We ran DFT-r2SCAN on K2PdC2 in Immm and found that its calculated band gap is 1.42 eV. Experiment gives K2PdC2 (P-3m1) an optical gap of 2.55 eV (at the absorption edge's inflection point, at an unstated temperature, by diffuse reflectance, on a powder).
We ran DFT-PBEsol on Co3Cu2Be2Al2 in I4/mmm and found that its smallest principal value of the phonon-limited resistivity tensor at 300 K is 4.60 μΩ·cm, its ρ_max/ρ_min over crystal directions is 1.23, its phonon contribution to the electrical resistivity at 77 K (Ziman formula) is 0.48 μΩ·cm, its phonon-limited temperature coefficient of resistivity α (300 K) is 0.42 % per K, its Drude scattering time τ at 300 K is 43.1 fs and its PBEsol plasma energy is 4.81 eV.
When PtGaAl in P4_2/mmc is calculated with DFT-r2SCAN, the volume per atom is 17.2 Å³ per atom.
We ran r2SCAN+rVV10 on antifluorite K2O and found that its calculated band gap is 2.22 eV.
We ran an independent-particle absorption spectrum (r2SCAN, shifted to HSE06's gap) on K3SbS4 in I-43m and found that its high-frequency dielectric constant ε∞ in the independent-particle approximation is 3.96, its zero-frequency birefringence at the independent-particle level is 0.000, its index of refraction n(λ → ∞) at the independent-particle level is 1.99, its Abbe's number is 15.5, its polarization anisotropy of the absorption onset is 0.00 eV and its calculated absorption onset offset E_onset − Eg is 0.33 eV.
We ran DFT-r2SCAN on ZrNbP in Pnma and found that its average C_abs/V of a small sphere in water (λ = 700–1350 nm) is 4.6 μm² per μm³ and its average C_abs/V of a small sphere in water (λ = 400–700 nm) is 13.3 μm² per μm³.
We ran DFT-r2SCAN on Tl2ZnF4 in I4/mmm and found that its formation energy is -2.22 eV atom⁻¹.
We ran DFT-HSE06 on PbICl3 in C2/m and found that its calculated band gap is 2.49 eV.